DFT results

Crystal & Space group & Case & Functional & Remark & Result & measured \\
\hline
ordered Al0.5Ga0.5Cl3 & - & Hg replacing Ga (Hg_Ga) in a sheet, site fraction 1/4 & GGA-PBEsol & - & WF 7.37 eV & - \\
(010) ordered Ge0.75Si0.25 surface & Imm2 & 6.5 Å slab, dangling bonds saturated with H & GGA-PBEsol & - & VBM depth below vacuum 4.48 eV & - \\
ZrPtGe & F-43m & - & PET-OMat-S (machine-learned potential) & - & volume 19.9 Å³/atom & ZrPtGe (Pnma): volume = 16.91 Å³/atom (295 K, diffraction) \\
ordered Sn0.5Ge0.25Si0.25 & P3m1 & - & PET-OMat-S (machine-learned potential) & - & elastic stiffness coefficient c44 21.95 GPa; ν_VRH 0.270; Vickers hardness predicted by an empirical model 3.868 GPa & - \\
WNiSi & Amm2 & - & r²SCAN & - & near-Fermi-level density of states (DOS, window half-width ≈ 0.4 eV) 0.559 states/eV per atom & - \\
paraelectric LiTaO3 & - & - & SevenNet-0 (machine-learned potential) & - & volume 11.0 Å³/atom & LiTaO3 (R3c): volume = 10.56 Å³/atom (diffraction) \\
(010) ordered Zr0.5Ti0.5Si2 surface & Amm2 & 5.4 Å slab & GGA-PBE & - & near-Fermi-level density of states (DOS, window half-width ≈ 0.2 eV) 0.817 states/eV per atom & - \\
(010) Sr2Ge surface & Pnma & 5.1 Å slab & GGA-PBEsol & - & mean nearest-neighbour distance 3.051 Å; slab thickness d between the centres of the outermost atoms 2.852 Å; shortest interatomic distance 3.051 Å & - \\
K2MoO4 & Fd-3m & - & PBE0 & - & calculated largest energy gap near the Fermi level 6.850 eV; calculated HOMO-LUMO gap 6.850 eV & - \\
hexagonal FeSe & P63/mmc & (11-20) surface, 7.7 Å film & GGA-PBE & - & specific surface energy 0.42 J/m^2 & - \\
ZrMoN2 & P-6m2 & neutral Zr vacancy, 36-atom cell & PW91 & - & near-Fermi-level density of states (DOS, window half-width ≈ 0.4 eV) 0.293 states/eV per atom & - \\
(010) ordered Sn0.5Ge0.5O2 surface & P21212 & 5.1 Å slab & GGA-PBE & - & specific surface energy 1.01 J/m^2 & - \\
Al2GeSiO7 & Cm & (010) surface, 7.8 Å film & GGA-PBEsol & - & calculated lowest direct band-gap energy E_dir 2.966 eV & - \\
calcite-type AlBO3 & - & Si replacing B (Si_B), site fraction 1/8 & HSE06@PBE & - & calculated largest energy gap near the Fermi level 4.976 eV; calculated HOMO-LUMO gap 2.307 eV; net magnetic moment of the simulation cell (spin only) 1 μ_B; max. atomic spin moment m_s 0.324 μ_B & - \\
Si3CGe2 & P3m1 & neutral antisite Ge on the Si sublattice (Ge_Si) (next to 1 C), 24 atoms per supercell, pure elements as reference & SCAN & doubtful: it includes the strain energy of another functional's geometry & ΔE_f 0.50 eV & - \\
(010) CoCuSi2 surface & Pmc21 & 16.9 Å slab & GGA-PBEsol & - & near-Fermi-level density of states (DOS, window half-width ≈ 0.2 eV) 0.408 states/eV per atom & - \\
CaGe2O5 & P-1 & - & r²SCAN & - & volume 11.4 Å³/atom & volume = 11.35 Å³/atom (diffraction) \\
4H-SiC & P63mc & (10-10) surface, 5.4 Å film, hydrogen-capped & GGA-PBEsol & - & calculated lowest direct band-gap energy E_dir 3.164 eV & bulk SiC (3C, F-43m): smallest direct gap = 6.0 eV (298 K) \\
CaMg2 & P63/mmc & - & PET-MAD-S 1.6 (machine-learned potential) & - & volume 28.7 Å³/atom & volume = 28.74 Å³/atom (293 K, diffraction) \\
CuAu-I-type GaAs0.5Sb0.5 & - & neutral Li interstitial (Li_i), biaxially strained by +2.4% in the (001) plane, supercell of 32 atoms, pure-element chemical potentials & GGA-PBEsol & - & ΔE_f -0.40 eV & - \\
WMoS2Se2 & Cm & freestanding sheet, 1-layer slab & PBE+D3(BJ) & - & ΔH_f -0.71 eV/atom & - \\
ZrV2Si6 & C222 & - & LDA+SOC & - & near-Fermi-level density of states (DOS, window half-width ≈ 0.4 eV) 0.359 states/eV per atom & - \\
Ag3As & P63/mmc & neutral As-site vacancy (V_As), 24-atom supercell & r²SCAN & - & average outward displacement of the defect's nearest neighbors -0.049 Å; maximum host-atom displacement 0.065 Å & - \\
Ga2AlBSb4 & R3m & neutral Ga-site vacancy (V_Ga) (site 2 of 2), 32 atoms per supercell, pure elements as reference & GGA-PBEsol & - & ΔE_f 1.45 eV & - \\
GaAlN2 & P3m1 & neutral Al-on-Ga antisite, under +0.5% of biaxial strain in the (0001) plane, 36-atom cell & HSE06@PBE & - & calculated largest energy gap near the Fermi level 4.302 eV; calculated HOMO-LUMO gap 4.302 eV & - \\
HfZrS4 & Pc & - & GGA-PBEsol & - & electron effective mass 0.84 m_e & - \\
(100) FeAlF5 surface & Immm & 7.2 Å slab & GGA-PBE & - & electron affinity (EA) 4.51 eV & - \\
SnCuO2 & P4/nmm & - & GGA-PBEsol & - & volume 15.8 Å³/atom & - \\
Hf3CN2 & P-3m1 & - & GGA-PBE & without LO-TO splitting & top zone-centre optical mode 599 1/cm & - \\
(11-20) ordered Sc0.5Al0.5N surface & P3m1 & 5.0 Å slab & GGA-PBE & - & electron affinity (EA) 2.24 eV & - \\
(11-20) AgCuAl3 surface & P3m1 & 4.2 Å slab & PBE+D3(BJ) & doubtful & near-Fermi-level density of states (DOS, window half-width ≈ 0.2 eV) 0.343 states/eV per atom & - \\
(11-20) LiBiO3 surface & R-3c & 5.5 Å slab & GGA-PBEsol & - & electron affinity (EA) 6.83 eV & - \\